Rh6Ca2B (space group Fm-3m), (111) facet, 18.7-Å-thick slab
functional: r²SCAN
density of states N(E) averaged over approximately EF ± 0.2 eV: 0.708 states/eV per atom

Ag2NaAsO4 (space group I-42m)
functional: LDA
harmonic mean of the directional hole effective masses: 2.835 mₑ

Nd2Fe2O3Se2 (space group I4/mmm)
functional: PBEsol+SOC
net spin moment: 1.4 μB per atom

Pt3CoFe2 (space group P2/m), (110) facet, 9.2-Å-thick slab
functional: HISS
work function φ: 4.6 eV

RhCoLa6C8 (space group P-1)
functional: GGA-PBEsol
average volume per atom: 17 Å³ per atom

RbGeSbBr6 (space group P312)
functional: sX-LDA
computed electronic band gap: 3.0 eV

In4Mg4Ba5 (space group P-1), neutral interstitial hydrogen (H(i)), vs. pure elements, 26 atoms/cell
functional: GGA-PBEsol
defect formation enthalpy ΔHf: -0.6 eV

NbLaCa2O6 (space group R3)
functional: rev-vdW-DF2
computed largest energy gap near the Fermi level: 3.796 eV
computed electronic gap between occupied and empty levels: 3.796 eV

Cs3F2Cl (space group P-3m1), (10-10) facet, 11.4-Å-thick slab
functional: GGA-PBEsol
computed electronic band gap: 4.1 eV

Sc5Si3 (space group I4/mcm), (101) surface, 11.9 Å film
functional: r²SCAN
density of states N(E) averaged over approximately EF ± 0.2 eV: 0.943 states/eV per atom

AlSc5N6 (space group Cmmm), (010) facet, 6.6-Å-thick slab
functional: vdW-DF3-opt2
remark: doubtful: it includes the strain energy of another functional's geometry
surface energy σ: 1.4 J/m²

Sr3In2P4 (space group Pnnm)
functional: HSE06
length of lattice vector a: 6.941 Å
lattice parameter b: 16.30 Å
unit-cell edge length c: 4.294 Å
crystallographic density Dx: 4.214 g/cm^3
mean NN distance: 2.745 Å
minimum interatomic distance: 2.577 Å
measured: a = 6.828 Å (crystal structure determination, on the paper's own axes), density 4.28 g/cm³ (orthorhombic, X-ray density)